[DFT-PBEsol] Zn3Sn2SiP6 (space group C2): conduction-band effective mass = 0.18 m_e
[DFT-r2SCAN] VWAl (space group #63): unit-cell edge length a = 3.137 Å, unit-cell parameter b = 12.99 Å, c = 4.272 Å, volumetric mass density = 9.991 g/cm^3, average nearest-neighbour interatomic distance = 2.646 Å
[PET-MAD-S 1.6 (machine-learned potential)] YZn₃Al₄ (space group #123): lowest zone-center optical phonon frequency (negative if imaginary) = 69.77 cm⁻¹
[rev-vdW-DF2] InGa₅AlP₇ (space group #160): theoretical electronic band gap = 1.15 eV
[DFT-PBEsol] Ba₃In₂P₄ (space group #15) (remark: doubtful): static εr = 21.1
[PET-OMAD-S (machine-learned potential)] NbPtGa (space group #216), +1% uniaxial strain along [001]: V/N = 18.1 Å3/atom
[DFT-HSE06] Cd2MgSTe2 (space group Cm): theoretical electronic band gap = 1.88 eV
[PET-OMat-S (machine-learned potential)] CaMgHfZrN₄ (space group #10): formation energy from the elements = -1.51 eV per atom
[PET-MAD-S 1.6 (machine-learned potential)] TaWB (space group Cmcm): bulk modulus = 238 GPa
[WC] L12 Pt₃Ga (space group #221): V/N = 14.9 Å3/atom [experiment: Pt3Ga (P4/mbm): volume 14.76 Å³/atom (diffraction)]
[DFT-PBEsol] InTiZnGa (space group Pmmm) (remark: without LO-TO splitting): highest optical phonon frequency at Γ = 253 cm⁻¹
[DFT-HSE06] B₃AlP₂Sb₂ (space group #156): bulk modulus = 111 GPa
[vdW-DF-cx] aluminum nitride (space group #216), +3.38% shear strain between [110] and [001]: strain energy per atom = 6.761 meV/atom, tangential stress = 6.034 GPa
[LAK] K4IBrCl2F4 (space group Amm2): directionally averaged hole effective mass (harmonic mean) = 2.062 m_e
[HSE12s] ordered Ti₃ZnAl₀.₅In₁.₅ (space group #107): theoretical electronic band gap = 0.00 eV
[DFT-HSE06] lanthanum copper oxysulfide (space group #129): formation energy from the elements = -2.23 eV per atom
[DFT-PBEsol] Ti₂TaAl₃ (space group #65) (remark: doubtful: the average over energy may be far from the value at the Fermi level itself, and can even change the other way): density of states within about 0.2 eV of the Fermi energy = 0.674 states/eV per atom
[DFT (LDA)] A15 Mo₃Al: V/N = 14.7 Å3/atom
[optB86b-vdW] silicon disulfide (space group #72), at 6 GPa: theoretical min. direct gap = 2.716 eV
[RPA@r2SCAN] NiAs-type BeTe (space group P63/mmc): formation energy from the elements = 0.01 eV per atom
[HSE06+BSE] K₆F₄BrCl (space group #12): EB of the lowest-lying direct exciton = 1.362 eV, energy of the lowest optically active exciton = 4.889 eV, refractive index n at 589 nm with electron-hole interaction = 1.591
[DFT-r2SCAN] ScPdGa (space group P-6m2): density of states within about 0.2 eV of the Fermi energy = 0.542 states/eV per atom, average vF = 4.730 10⁵ m/s, ħω_p (directional average) = 4.703 eV, intraband plasma energy for polarisation parallel to the basal plane = 4.279 eV, ħω_p,c = 5.452 eV, product of resistivity and electron mean free path, averaged over directions = 12.34 10⁻¹⁶ Ω m²
[TASK] ordered In₀.₂₅Ga₀.₂₅Al₀.₅Sb (space group #38): conduction-band effective mass = 0.10 m_e
[DFT-PBEsol] MgTi2O4 (space group Fd-3m), -1% uniaxial strain along [001]: density of states within about 0.4 eV of the Fermi energy = 0.571 states/eV per atom, strain energy per atom = 0.395 meV/atom, uniaxial stress (+ tensile, − compressive) = -1.152 GPa
[DFT-PBEsol] ordered In₀.₄Ga₀.₂Al₀.₄Sb (space group #160), at 1 GPa: lowest zone-center optical phonon frequency (negative if imaginary) = 26.41 cm⁻¹
[GAM] PbCd4Te5 (space group Imm2): V/N = 41.0 Å3/atom
[PET-OMAD-S (machine-learned potential)] TiNbVW (space group #216), -0.75% biaxial strain in the (001) plane (remark: without LO-TO splitting): highest optical phonon frequency at Γ = 266 cm⁻¹
[DFT-PBEsol] Ni6In2C (space group Fm-3m) (remark: without LO-TO splitting): highest optical phonon frequency at Γ = 633 cm⁻¹
[DFT-r2SCAN] SrHOI (space group #186), at 6 GPa: (V − V0)/V0 = -12.43 %
[WC] Cs₂CaCd₂S₄ (space group #12): theoretical min. direct gap = 1.967 eV
[PBEsol+D3(BJ)] GaAl₂NP₂ (space group #44), at 4.5 GPa: V/N = 15.9 Å3/atom
[DFT-HSE06] ordered Ga₀.₂₅Al₀.₇₅N (space group #38), +1% uniaxial strain along [100]: theoretical electronic band gap = 4.50 eV [experiment: Ga0.25Al0.75N (alloy, wurtzite, P63mc): band gap 5.25 eV (film, 300 K, deep-UV photoluminescence)]